We ran DFT-r2SCAN on SnSi2N4 in P21/m and found that its electron effective mass is 0.41 electron masses. We ran DFT-PBEsol on a (110)-oriented film of BeNi (thickness ~11 Å, Ga replacing the outermost Be atoms) and found that its work function is 4.18 eV. We ran DFT-PBEsol on Zn substituting for Pt (site 3 of 4) in NbMoPt4Si6 in Pm (1 in 8) and found that its substitution energy is 1.75 eV. When Cu3Sn(100) surface in Pmmn (8.7 Å slab) is calculated with revPBE, the work function is 4.42 eV. When a Pb atom occupying an In lattice site in InAlO3 in R3c (on 1 of 8 sublattice sites) is calculated with PW91, the computed widest gap near the Fermi level is 1.079 eV and the computed gap between filled and empty levels is 0.000 eV. When InGaPSb(11-20) surface in R3m (4.2 Å slab) is calculated with DFT-PBEsol, the computed band gap is 1.48 eV. When MgSn3O4 in Pmm2 is calculated with r2SCAN+D3(BJ), the formation energy is -1.69 eV per atom. We ran SevenNet-0 (machine-learned potential) on a neutral F vacancy (10-fold site) in SrCa2F6 in I4/mmm (36-atom cell, from the pure elements) and found that its formation energy is 6.07 eV. Experimentally, NiSi (Pnma) has a work function of 4.84 eV (approximate value). We ran RPBE on MnP-type nickel monosilicide(001) surface in Pnma (11.3 Å slab) and found that its work function is 4.19 eV. We ran DFT-PBEsol on TiNbN2(001) surface in I41/amd (6.4 Å slab) and found that its mean distance to the nearest neighbour is 2.068 Å, its distance between the film's outermost nuclei is 4.537 Å and its shortest distance between two atoms is 1.947 Å. In the lab, MgSiN2 (Pna21) shows a band gap of 5.6 eV (X-ray emission and absorption). When MgSiN2 (magnesium silicon nitride) in R3m is calculated with HSE06@PBE, the computed band gap is 3.01 eV. We ran vdW-DF2 on the (11-20) surface of InAuNiSn in P3m1 (4.2 Å film) and found that its work function is 4.35 eV. We ran HSE06@PBE on a freestanding sheet of CdInAlS4 and found that its computed widest gap near the Fermi level is 1.933 eV and its computed gap between filled and empty levels is 1.933 eV. We ran DFT-r2SCAN on TiNbRu2(110) surface in Fm-3m (8.8 Å slab) (remark: doubtful: it includes the strain energy of another functional's geometry) and found that its surface energy is 2.24 J/m². When the (11-20) surface of Nb2C in P-3m1 (7.8 Å film) is calculated with DFT-PBE, the density of states within about 0.2 eV of the Fermi level is 0.627 states/eV per atom. We ran DFT-PBEsol on the (010) surface of HfWO4 in Cmmm (3.5 Å film) and found that its work function is 4.77 eV. We ran DFT-r2SCAN on In2Al2SeS5 in C2 (remark: doubtful: it includes the strain energy of another functional's geometry) and found that its formation energy is -0.91 eV per atom. As measured, Li (Fm-3m) has a volume of 21.35 Å³/atom (diffraction). We ran LAK on Li (lithium metal) in Fm-3m and found that its volume is 20.9 Å³ per atom. When a Bi atom occupying a Ge lattice site (site 2 of 2) in Ge5SiN8 in I-4 (Bi doping level: 10%) is calculated with revPBE+D3(BJ) (remark: doubtful: the moment doesn't fit the electron count, so bands are partly filled on this k-mesh), the computed widest gap near the Fermi level is 0.361 eV and the computed gap between filled and empty levels is 0.000 eV. We ran DFT-PBEsol on the (11-20) surface of TaWN2 in P3m1 (9.2 Å film) and found that its density of states within about 0.2 eV of the Fermi level is 0.438 states/eV per atom. When Sn4Se7S in P1 is calculated with DFT (LDA), the electron effective mass is 0.15 electron masses. When a freestanding sheet of CdI2-type magnesium bromide (4 monolayers) is calculated with PBE+D3(BJ), the electron affinity is 2.72 eV. When NaBiTiSnO6 in R3 is calculated with DFT-PBEsol, the electron effective mass is 0.74 electron masses. When the (100) surface of IrPd2NiGe2 in P4/nmm (5.6 Å film) is calculated with DFT-PBE, the density of states within about 0.2 eV of the Fermi level is 0.561 states/eV per atom. In experiments on undoped CdS (P63mc), the band gap is 2.4 eV (295 K). We ran HSE06@PBE on a neutral missing S atom in hexagonal cadmium sulphide (simulation box of 36 atoms) and found that its computed widest gap near the Fermi level is 2.382 eV and its computed gap between filled and empty levels is 2.382 eV. When Ga2AlP2As in P3m1 is calculated with PBEsol+D3, the computed widest gap near the Fermi level is 1.072 eV and the computed gap between filled and empty levels is 1.072 eV. When a neutral Li interstitial defect in BiSb3SeTe5 in Cm (relative to the pure elements, supercell of 30 atoms) is calculated with PET-OMat-S+D3(BJ) (machine-learned potential), the formation energy is -1.10 eV. We ran DFT (LDA) on a sheet of ε-GaTe in P-6m2 (2 layers) (remark: doubtful) and found that its electron affinity is 4.15 eV. When RuCoIrNiSi8 in P2/m is calculated with PET-OMat-S (machine-learned potential), the shear modulus (Hill average) is 42.22 GPa, the Young's modulus (Hill average) is 116.4 GPa and the highest zone-centre vibration of the computed cell is 361.5 cm⁻¹. When NaLi3Cu4O4 in Imm2 is calculated with DFT-PBEsol, the shear modulus (Hill average) is 29.25 GPa, the Young's modulus (Hill average) is 76.24 GPa, the highest zone-centre vibration of the computed cell is 631.8 cm⁻¹, the energy of mixing from LiCuO and NaCuO in the I4/mmm structure is 46.44 meV/atom, the Poisson's ratio (Hill average) is 0.303 and the longitudinal speed of sound in a polycrystal is 5.047 km/s. When a (11-20)-oriented film of AlBN2 (≈7-Å-thick layer, indices in the ordered crystal's lattice basis) is calculated with PBE0@PBE, the ionization energy is 6.19 eV. We ran rev-vdW-DF2 on a sheet of GeSb2Te4 in R3m (1 layer) (remark: doubtful) and found that its ionization energy is 4.76 eV.